LiCoF4 (P21/c): theory against experiment

Volume: calculated: r2SCAN+rVV10 10.45 Å³/atom; r2SCAN+U 10.65 Å³/atom; SevenNet-l3i5 (machine-learned potential) 11.33 Å³/atom; PBE+U 11.12 Å³/atom; GGA-PBE 11.17 Å³/atom; r²SCAN 10.63 Å³/atom | expt.: 10.61 Å³/atom (diffraction)
Néel temperature: calculated: r2SCAN linear response, Monte Carlo 142 K; r2SCAN+U fit to orders, Monte Carlo 119 K; r2SCAN+U 119 K | expt.: 150 K (by neutron diffraction, on a powder)